{"compound": "ordered Al0.5In0.5N", "space_group": "#8", "system": "(001) biaxial strain, ε = -0.75%", "method": "DFT-PBEsol", "calculated band gap E_g [eV]": 1.20, "measured": "Al0.5In0.5N (alloy, wurtzite, P63mc): optical gap 2.56 eV (film, sputtered on sapphire, degenerate n-type 10^20-10^21 cm-3, Burstein-Moss shifted)"}
{"compound": "PtNi3Al4", "space_group": "#123", "method": "DFT-PBEsol", "D(E_F) [states/eV per atom]": 0.417}
{"compound": "Sc4Al3N7", "space_group": "C2/m", "method": "DFT-PBEsol", "effective mass of electrons [m0]": 0.33}
{"compound": "PdCuIn", "space_group": "P3m1", "method": "MACE-MPA-0 (machine-learned potential)", "atomic volume [Å^3/atom]": 16.2}
{"compound": "B1 LaN", "method": "PBE+D3(BJ)", "atomic volume [Å^3/atom]": 18.5, "measured": "volume 18.30 Å³/atom (diffraction)"}
{"compound": "ReSSe", "system": "sheet", "method": "DFT-PBE", "remark": "without LO-TO splitting", "ω_max(Γ) [cm-1]": 365}
{"compound": "Na2CO3", "space_group": "C2/m", "method": "DFT-HSE06", "calculated band gap E_g [eV]": 5.92}
{"compound": "ordered W0.25Mo0.75N", "space_group": "#10", "method": "DFT-PBE", "enthalpy of formation [eV atom⁻¹]": -0.34}
{"compound": "Ga-I", "system": "(100) biaxial strain, ε = +2.4%", "method": "SevenNet-l3i5 (machine-learned potential)", "atomic volume [Å^3/atom]": 20.6, "measured": "unstrained Ga (Cmce): volume 19.59 Å³/atom (diffraction)"}
{"compound": "WMo2", "space_group": "Fmmm", "system": "-1.5% biaxial strain in the (001) plane", "method": "EAM (force field)", "energy difference ΔE with respect to the unstrained lattice [meV per atom]": 11.36, "⟨σ_∥⟩ (tension positive) [GPa]": -7.903}
{"compound": "HfO2", "space_group": "P42/nmc", "system": "+0.75% biaxial strain in the (001) plane", "method": "DFT-PBE", "atomic volume [Å^3/atom]": 11.4, "measured": "unstrained HfO2 (P21/c): volume 11.53 Å³/atom (diffraction)"}
{"compound": "Re2S3Se", "space_group": "P3m1", "method": "MS2", "near-Fermi-level density of states (DOS, window half-width ≈ 0.2 eV) [states/eV per atom]": 0.757}
{"compound": "tetragonal WSi2", "space_group": "I4/mmm", "system": "+1.2% uniaxial strain along [110]", "method": "LAK", "calculated band gap E_g [eV]": 0.00, "measured": "WSi2 (hexagonal, P6222): band gap 0.4 eV (film, thermal gap from intrinsic region above 800 K, metastable phase, sheet resistivity vs temperature)"}
{"compound": "Ag3Cu3Sn2", "space_group": "#25", "system": "(001) biaxial strain, ε = +2%", "method": "DFT (LDA)", "remark": "doubtful", "energy difference ΔE with respect to the unstrained lattice [meV per atom]": 4.990}
{"compound": "chalcopyrite CuAlS2", "system": "uniaxial strain ε = +1% along [001]", "method": "DFT-PBE", "a [Å]": 5.328, "c-axis lattice parameter [Å]": 10.68, "calculated density [g/cm³]": 3.389, "average nearest-neighbor distance ⟨d_NN⟩ [Å]": 2.298, "shortest Al–X distance (X in the first shell) [Å]": 2.287, "largest Al–ligand distance in the first coordination shell [Å]": 2.287, "measured": "unstrained CuAlS2 (I-42d): a = 5.334, c = 10.444 Å; unstrained CuAlS2 (chalcopyrite, I-42d): density 3.47 g/cm³"}
{"compound": "HfZr5N6", "space_group": "#187", "system": "+3.6% biaxial (10-10) strain at constant perpendicular cell length", "method": "PET-MAD-S 1.6 (machine-learned potential)", "energy difference ΔE with respect to the unstrained lattice [meV per atom]": 54.08, "⟨σ_∥⟩ (tension positive) [GPa]": 18.30}
{"compound": "TiVCN", "space_group": "#123", "system": "uniaxial strain ε = +3% along [001]", "method": "DFT-PBEsol", "remark": "doubtful", "energy difference ΔE with respect to the unstrained lattice [meV per atom]": 15.83}
{"compound": "HfNbCN", "space_group": "#5", "method": "RPBE", "near-Fermi-level density of states (DOS, window half-width ≈ 0.4 eV) [states/eV per atom]": 0.318}
{"compound": "ScSbSeTe2", "space_group": "R3m", "method": "PBE+D3(BJ)", "calculated density [g/cm³]": 5.998, "average nearest-neighbor distance ⟨d_NN⟩ [Å]": 2.858, "a [Å]": 4.056, "c-axis lattice parameter [Å]": 29.20, "mean distance between the scandium site and the 6 closest atoms [Å]": 2.827}
{"compound": "Al2NP", "space_group": "P3m1", "method": "DFT-PBEsol", "atomic volume [Å^3/atom]": 14.9}
{"compound": "InGa2Al2As5", "space_group": "R3m", "method": "DFT-r2SCAN", "effective mass of electrons [m0]": 0.07}
{"compound": "CuSnO2", "space_group": "#99", "method": "DFT (LDA)", "atomic volume [Å^3/atom]": 14.6}
{"compound": "ThFe4Al8", "space_group": "I4/mmm", "system": "+1.5% uniaxial strain along [110]", "method": "MACE-MPA-0 (machine-learned potential)", "energy difference ΔE with respect to the unstrained lattice [meV per atom]": 1.659, "uniaxial stress (tension positive) [GPa]": 2.358}
{"compound": "InGaPSb", "space_group": "#25", "system": "(001) biaxial strain, ε = -1.6%", "method": "DFT-PBE", "remark": "without LO-TO splitting", "ω_max(Γ) [cm-1]": 296}